Simulation summary

In the lab, Ag2CrO4 (Pnma) shows a volume of 13.99 Å³/atom (diffraction). At the revTPSS level, Ag2CrO4 [Pnma] shows a volume per atom of 13.6 Å³ per atom.